{"compound": "NaCu₁₅Al₁₆Se₂₄S₈", "space_group": "P1", "method": "B3LYP", "E_f [eV per atom]": -0.98}
{"compound": "Y2Ni2In", "space_group": "P4/mbm", "method": "r²SCAN", "V/N [Å³/atom]": 20.0}
{"compound": "alpha-bismuth niobate", "method": "r²SCAN", "V/N [Å³/atom]": 14.0, "experimental value": "volume = 13.83 Å³/atom (diffraction)"}
{"compound": "SrIn₂", "space_group": "P6₃/mmc", "system": "(0001) face", "method": "r²SCAN+rVV10", "surface energy γ [J/m²]": 0.86}
{"compound": "Gd3Co2Ge7", "space_group": "Cmmm", "method": "r²SCAN", "mass density [g/cc]": 8.28, "E_compound − E_competing phases [meV/atom]": 9, "energy of cohesion [eV per atom]": 4.62, "total DOS at the Fermi energy [per eV per atom]": 0.52}
{"compound": "ScZrSe6", "space_group": "Pm", "method": "optB86b-vdW", "mass density [g/cc]": 5.35, "E_compound − E_competing phases [meV/atom]": 55, "total DOS at the Fermi energy [per eV per atom]": 0.28}
{"compound": "NdZnGe", "space_group": "P6₃/mmc", "system": "(101̄4) face", "method": "RPBE", "adsorption energy of intact CO₂ (RPBE) [eV]": -1.31}
{"compound": "1T-VSe2", "space_group": "P-3m1", "method": "r²SCAN+rVV10", "mass density [g/cc]": 5.61, "E_compound − E_competing phases [meV/atom]": 12, "energy of cohesion [eV per atom]": 4.28, "total DOS at the Fermi energy [per eV per atom]": 0.46}
{"compound": "Tl2Zr3S6", "space_group": "C2/m", "method": "r²SCAN", "E_f [eV per atom]": -1.50}
{"compound": "Y₄BSe₃", "space_group": "R3̄m", "system": "(011̄5) face", "method": "r²SCAN", "E_ad (intact N₂, r2SCAN) [eV]": -2.00}
{"compound": "CaNi₂Zn₃", "space_group": "P6/mmm", "method": "r²SCAN", "E_f [eV per atom]": -0.31}
{"compound": "SnGe7Te8", "space_group": "R3m", "method": "r²SCAN+rVV10", "shear elastic modulus [GPa]": 27, "Young's modulus (Y) [GPa]": 64}
{"compound": "RuAsSe", "space_group": "P2₁/c", "method": "HSE06", "computed smallest direct gap [eV]": 1.59, "computed E_gap with SO coupling [eV]": 1.22}
{"compound": "HoY₃Fe₄Ge₈O₂₈", "space_group": "P1", "system": "point defect Beᵢ", "method": "r²SCAN+U", "remark": "4f moments left out", "binding energy of a single interstitial Be atom [eV]": 2.11, "ΔV on adding one Be atom [Å3]": 17.1, "total magnetic moment of the cell with one extra Be atom relative to the pristine cell [Bohr magnetons]": 2}
{"compound": "InCrTeO₆", "space_group": "P3̄1c", "method": "r²SCAN+U+rVV10", "maximum local moment m_max [Bohr magnetons]": 2.40, "J_s [T]": 0.00, "lowest energy among non-FM spin configurations, referenced to FM [meV per magnetic atom]": -6}
{"compound": "Gd2PdSb4", "space_group": "P-4m2", "method": "r²SCAN", "shear elastic modulus [GPa]": 29, "Young's modulus (Y) [GPa]": 76}
{"compound": "tetragonal yttrium oxyfluoride", "space_group": "P4/nmm", "system": "point defect Sr_Y", "method": "r²SCAN, against HSE06's band edges", "acceptor transition level relative to the valence band maximum [eV]": 1.39, "depth of the defect's deepest level from the nearer band edge [eV]": 1.39, "defect luminescence band maximum [eV]": 3.59, "classical carrier capture barrier ΔE_b [eV]": 1.95}
{"compound": "Mg₂₄HgZn₄Ni₃O₃₂", "space_group": "I4/mmm", "system": "(103) face", "method": "r²SCAN+U", "remark": "may be polar", "surface energy γ [J/m²]": 1.58}
{"compound": "InTe (indium monotelluride)", "space_group": "P6₃/mmc", "method": "r²SCAN+rVV10", "net spin moment [μB per atom]": 0.00}
{"compound": "SrCaSb", "space_group": "I4/mmm", "method": "r²SCAN+rVV10", "bulk modulus [GPa]": 36}
{"compound": "Cu₂HgGeTeSe₃", "space_group": "Cm", "method": "HSE06", "computed smallest direct gap [eV]": 0.46, "computed E_gap with SO coupling [eV]": 0.34}
{"compound": "HfSnO₄", "space_group": "Cmmm", "system": "gap: G0W0, wavelength: 589, thickness: 500", "method": "r²SCAN with independent particles and G0W0's gap, where absorption reaches 1 per μm", "remark": "0.64 eV above the gap", "photon energy at which the absorption coefficient reaches 1 μm⁻¹ [eV]": 5.29}
{"compound": "Hf4TiN6", "space_group": "Cmcm", "method": "r²SCAN", "bulk modulus [GPa]": 236}
{"compound": "Nb₂Cr₂C₃", "space_group": "R3̄m", "method": "r²SCAN", "V/N [Å³/atom]": 11.3}
{"compound": "PuFeAl4", "space_group": "Pmma", "system": "(102) surface", "method": "r²SCAN", "surface energy γ [J/m²]": 1.55}
{"compound": "Ti₂SnO₆", "space_group": "P4₂/mnm", "method": "DD-RSH-CAM with spin-orbit coupling", "computed energy band gap [eV]": 4.22}
{"compound": "CuCoO2", "space_group": "P63/mmc", "system": "(10-10) surface, no spin", "method": "r²SCAN+U+rVV10", "ionisation energy [eV]": 5.11}
{"compound": "FeB-type YNi", "space_group": "Pnma", "system": "(101) face, NM calculation", "method": "r²SCAN", "surface energy γ [J/m²]": 1.25}
{"compound": "MgAs2O6", "space_group": "P-31m", "system": "no spin", "method": "r²SCAN+U", "E_f [eV per atom]": -1.87}
{"compound": "NaMnVO₄", "space_group": "Pnma", "system": "gap: HSE06, wavelength: 589, thickness: 500", "method": "an independent-particle absorption spectrum (r²SCAN+U, shifted to HSE06's gap)", "computed absorption onset relative to the band gap [eV]": 0.03, "refractive index at 589 nm": 2.12, "Δn(589 nm)": 0.067}
{"compound": "PbTi₂O₆", "space_group": "C2/m", "system": "(101̄) face", "method": "r²SCAN", "NH₃ adsorption energy at a metal or metalloid cation site [eV]": -1.31}
{"compound": "La₂ZnSnO₆", "space_group": "P2₁/c", "system": "(011) face", "method": "r²SCAN", "surface energy γ [J/m²]": 1.20}